Crystal & Symmetry & Case & Theory & Remark & Computed E$_g$^dir [eV] & measured \\
\hline
Li3N & P6/mmm & - & DFT (LDA) & - & 1.475 & - \\
Nb1 O5 V1 & Pmn2$_1$, no. 31 & - & DFT-PBE & - & 2.081 & - \\
Al2 O6 Pb1 Sr1 & Imm2, no. 44 & - & PBE+U & - & 0.246 & - \\
O6 Pb2 Sn1 Ti1 & P4/mmm, no. 123 & pressurized to 12 GPa & WC & - & 2.449 & - \\
S1 Se7 Sn2 Zr2 & P3m1, no. 156 & same cell size and shape as Sn$_2$Pt$_2$SSe$_7$ & HSEsol & doubtful: the step to a band edge, which was taken from another method's bands, may not hold here & 1.113 & - \\
ordered In$_{0.75}$Al$_{0.25}$S & I$\bar{4}$2m, no. 121 & - & DFT-PBEsol & doubtful: the gap is so narrow that the bands may be crossed or inverted & 0.053 & - \\
cubic RbCdF$_3$ & - & - & rSCAN & - & 5.643 & - \\
GeSi3 & P-4m2 & +2% biaxial strain in the (100) plane, other dimensions held & HSE06@PBE & - & 1.126 & - \\
Be3 Hg1 S2 Se2 & Pmm2, no. 25 & (010) plane strained biaxially by -1% & PBEsol+D3(BJ) & - & 1.405 & - \\
SiO2 & P6222 & +0.75% uniaxial strain along [1-100] & DFT-PBEsol & - & 5.727 & unstrained SiO2 (P42/mnm): optical gap = 8.75 eV (single crystal, 290 K, optical absorption threshold) \\
B1 NaCl & - & - & GW (G0W0@LDA) & - & 7.900 & band gap = 8.5 eV (NaCl structure, approximate value) \\
gamma-Si$_3$N$_4$ & - & pressurized to 1.5 GPa & DFT (LDA) & - & 3.317 & Si3N4 (γ, spinel, Fd-3m) at ambient pressure: band gap = 5.05 eV (direct) \\